Cs2CdGe3S8 (P212121): theory against experiment

Band gap: calculated: vdW-DF-cx 2.23 eV; PBEsol-1/2, on the r²SCAN+rVV10 structure 2.93 eV; r²SCAN 2.77 eV; GLLB-SC, on the r²SCAN+rVV10 structure 4.09 eV; HSEsol 3.51 eV; TASK, on the r²SCAN+rVV10 structure 3.29 eV; GGA-PBEsol 2.29 eV; HSE 3.59 eV; PBE+D3 2.25 eV; HSE06+D3 3.42 eV; PBE0 4.31 eV; LAK, on the r²SCAN+rVV10 structure 2.94 eV; revPBE+D3 2.30 eV; GGA-PBE 2.33 eV | expt.: 3.38 eV (orthorhombic)
Volume: calculated: MS2 30.72 Å³/atom; DFT-LDA 25.87 Å³/atom; r²SCAN+D3 28.24 Å³/atom; r²SCAN 29.95 Å³/atom; GGA-PBE 32.02 Å³/atom; SCAN 29.41 Å³/atom; r²SCAN0 29.87 Å³/atom; PBE0 31.38 Å³/atom; BEEF-vdW 31.82 Å³/atom; PBE+D3 28.13 Å³/atom; AM05 31.39 Å³/atom; HSE 31.5 Å³/atom; HSEsol 29.08 Å³/atom; GGA-PBEsol 28.61 Å³/atom | expt.: 28.32 Å³/atom (293 K, diffraction)